Calculated properties

When CdLaSn (P6$_{3}$/mmc, No. 194) is calculated with r²SCAN, the volumetric mass density is 7.304 g/cm3, the ⟨d$_{NN}$⟩ is 3.046 Å, the cell parameter a is 4.901 Å, the lattice constant c is 8.087 Å and the average Cd-site bond length (3 nearest neighbors) is 2.830 Å.

When Ga$_{4}$PAs$_{2}$N (Amm2, No. 38) is calculated with r²SCAN, the volumetric mass density is 5.182 g/cm3, the ⟨d$_{NN}$⟩ is 2.197 Å, the cell parameter a is 3.772 Å, the cell parameter along the b axis is 7.546 Å, the lattice constant c is 10.67 Å and the average N-site bond length (4 nearest neighbors) is 2.110 Å.

When NiAs2 (Pnnm) is measured, the density is 7.1 g/cm³ (rammelsbergite, specific gravity of natural mineral, ±0.1) and a = 4.758, b = 5.795, c = 3.545 Å (diffraction, on the paper's own axes). When rammelsbergite (NiAs$_{2}$) is calculated with r²SCAN, the volumetric mass density is 7.099 g/cm3, the ⟨d$_{NN}$⟩ is 2.348 Å, the cell parameter a is 4.746 Å, the cell parameter along the b axis is 5.770 Å, the lattice constant c is 3.563 Å and the average As-site bond length (4 nearest neighbors) is 2.394 Å.

We ran r²SCAN on Nb$_{2}$VB$_{4}$ (Immm, No. 71) and found that its volumetric mass density is 6.709 g/cm3, its ⟨d$_{NN}$⟩ is 2.012 Å, its cell parameter a is 3.090 Å, its cell parameter along the b axis is 3.229 Å, its lattice constant c is 13.89 Å and its average Nb-site bond length (7 nearest neighbors) is 2.394 Å.

We ran rVV10 on Sn$_{2}$TaSe$_{4}$Te$_{2}$ (C2/m, No. 12) and found that its volumetric mass density is 6.443 g/cm3, its ⟨d$_{NN}$⟩ is 2.727 Å, its cell parameter a is 14.04 Å, its cell parameter along the b axis is 3.820 Å, its lattice constant c is 9.634 Å and its β (conventional cell) is 99.29 degrees.

When VW$_{3}$CN$_{3}$ (Amm2, No. 38) is calculated with r²SCAN, the volumetric mass density is 13.83 g/cm3, the ⟨d$_{NN}$⟩ is 2.150 Å, the cell parameter a is 2.798 Å, the cell parameter along the b axis is 5.701 Å, the lattice constant c is 9.880 Å and the average V-site bond length (6 nearest neighbors) is 2.142 Å.

We ran r²SCAN on CoPdSn4 (P4/mmm) and found that its volumetric mass density is 8.480 g/cm3, its ⟨d$_{NN}$⟩ is 2.700 Å, its cell parameter a is 4.433 Å, its lattice constant c is 6.378 Å and its average Pd-site bond length (8 nearest neighbors) is 2.778 Å.

As measured, Al (Fm-3m) has a density of 2.7 g/cm³ (cast). When Al (Cmcm, No. 63) is calculated with r²SCAN, the volumetric mass density is 2.597 g/cm3, the ⟨d$_{NN}$⟩ is 2.744 Å, the cell parameter a is 2.811 Å, the cell parameter along the b axis is 8.577 Å, the lattice constant c is 2.863 Å and the average Al-site bond length (8 nearest neighbors) is 2.787 Å.